Calculations on AuNb2Se6 (space group C2/m, no. 12) with r²SCAN+rVV10 yield an enthalpy of formation of -0.69 eV/atom.
Calculations on YAlSi (space group Cmcm, no. 63) with DFT-r2SCAN yield an enthalpy of formation of -0.67 eV/atom.
With r²SCAN+rVV10, we obtain for Sc2GaS (space group P63/mmc) an enthalpy of formation of -1.35 eV/atom.
With r²SCAN+rVV10, we obtain for Sc2GeTe4 (space group Imma, no. 74) an enthalpy of formation of -0.98 eV/atom.
With DFT-r2SCAN, we obtain for Y15WAu16 (space group Fm-3m, no. 225) an enthalpy of formation of -0.78 eV/atom.
With r²SCAN+U, we obtain for KV3Si2O9 (space group P63/mmc) an enthalpy of formation of -2.75 eV/atom.
Calculations on laihunite (Fe3Si2O8) with DFT-r2SCAN yield an enthalpy of formation of -2.19 eV/atom.
Calculations on ZrGeTe3 (space group R-3) with DFT-r2SCAN yield an enthalpy of formation of -0.53 eV/atom.
Calculations on tetragonal YPO4 with r²SCAN+rVV10 yield an enthalpy of formation of -3.35 eV/atom.
With DFT-r2SCAN, we obtain for CuAgAu2 (space group P4/mmm, no. 123) an enthalpy of formation of -0.07 eV/atom.
Calculations on spiroffite (Mn2Te3O8) with r²SCAN+U yield an enthalpy of formation of -1.51 eV/atom.
Calculations on ZrCuSiAs (space group P4/nmm, no. 129) with DFT-r2SCAN yield an enthalpy of formation of -0.68 eV/atom.
With DFT-HSE06, we obtain for LiBiP4O12 (space group C2/c, no. 15) an enthalpy of formation of -2.19 eV/atom.
With DFT-r2SCAN, we obtain for Lu2IrIn (space group Fm-3m) an enthalpy of formation of -0.68 eV/atom.
With DFT-HSE06, we obtain for Sr7LaBi16O48 (space group P-31m, no. 162) an enthalpy of formation of -1.33 eV/atom.
Calculations on HoPt8 (space group I4/mmm, no. 139) with DFT-r2SCAN yield an enthalpy of formation of -0.48 eV/atom.
Calculations on Ba8La4O11N (space group Pmm2) with DFT-r2SCAN yield an enthalpy of formation of -2.73 eV/atom.
With DFT-r2SCAN, we obtain for La4Au4O11(OH) (space group P1) an enthalpy of formation of -1.98 eV/atom.
With DFT-HSE06, we obtain for In2Ti2O7 (space group Fd-3m, no. 227) an enthalpy of formation of -2.37 eV/atom.
With r²SCAN+rVV10, we obtain for La4AsS3 (space group I4/mmm) an enthalpy of formation of -2.32 eV/atom.
Calculations on rock-salt YTe (space group Fm-3m, no. 225) with DFT-r2SCAN yield an enthalpy of formation of -1.52 eV/atom.
Calculations on Ba24Sc23SbO60 (space group Pm) with DFT-r2SCAN yield an enthalpy of formation of -3.37 eV/atom.
With r²SCAN+rVV10, we obtain for Ti2NbSi2 (space group P4/mbm) an enthalpy of formation of -0.81 eV/atom.
With DFT-r2SCAN, we obtain for WP4 (space group C2/c) an enthalpy of formation of -0.29 eV/atom.
With HSEsol, we obtain for Sr16Zn7PbP16 (space group P1, no. 1) an enthalpy of formation of -1.01 eV/atom.
With DFT-r2SCAN, we obtain for LiTh2Si2 (space group P4/mbm, no. 127) an enthalpy of formation of -0.63 eV/atom.
Calculations on Nb4N3 (space group P-31m, no. 162) with DFT-r2SCAN yield an enthalpy of formation of -1.06 eV/atom.
Calculations on Hf3Zr9O4 (space group R32, no. 155) with r²SCAN+rVV10 yield an enthalpy of formation of -1.54 eV/atom.
In the lab, SrHfO3 (Pnma) shows a formation enthalpy of -3.697 eV/atom (298 K, Kubaschewski's thermochemical tables). With DFT-HSE06, we obtain for tetragonal SrHfO3 an enthalpy of formation of -3.45 eV/atom.
Calculations on CuTi2O5 (space group C2/c, no. 15) with DFT-HSE06 yield an enthalpy of formation of -2.53 eV/atom.
With DFT-r2SCAN, we obtain for Ti3Mn2Hg (space group P4/mmm, no. 123) an enthalpy of formation of -0.13 eV/atom.
Calculations on Sc3Se2S (space group Immm, no. 71) with r²SCAN+rVV10 yield an enthalpy of formation of -1.94 eV/atom.